Computed values

Calculations on Cs4Ga3BTe8 (space group No. 9) with HSE06 yield a theoretical least direct gap of 1.87 eV.
With r²SCAN, we obtain for Ni3W7O20 (space group Cmmm) a theoretical least direct gap of 0.24 eV.
With HSE06+D3, we obtain for TlBi5B10O24 (space group No. 7) a theoretical least direct gap of 3.52 eV, a density of 6.33 g/cm³ and an energy above competing phases of 36 meV/atom.
Calculations on Sc3AsSe3 (space group No. 214) with HSE06 yield a theoretical least direct gap of 0.55 eV and a theoretical band gap with spin-orbit coupling of 0.40 eV.
Calculations on rhombohedral BaCeO3 (space group R-3c) with r2SCAN+U yield a theoretical least direct gap of 2.52 eV. Experiment gives BaCeO3 (perovskite, Pnma) a band gap of 3.2 eV.
Calculations on VF4 (space group No. 53) with r2SCAN+U+rVV10 yield a theoretical least direct gap of 2.11 eV.
Calculations on Ag3InF6 (space group No. 132) with HSE06 yield a theoretical least direct gap of 2.26 eV.
Calculations on CsCdGa3Sn4Te4 (space group No. 164) with HSE06 yield a theoretical least direct gap of 0.09 eV.
Calculations on TlY3F10 (space group No. 225) with HSE06 yield a theoretical least direct gap of 7.29 eV.
With r2SCANh, we obtain for Ba4TiN4 (space group No. 2) a theoretical least direct gap of 1.96 eV and a density of 5.69 g/cm³.
With HSE06, we obtain for wurtzite AlAs (space group P63mc) a theoretical least direct gap of 2.57 eV. Measurements on AlAs (zinc blende, F-43m) find a smallest direct gap of 2.9 eV (photoresponse of surface barrier contact).
With r2SCAN+U+rVV10, we obtain for CuGa2(SeO3)4 (space group No. 14) a theoretical least direct gap of 2.39 eV.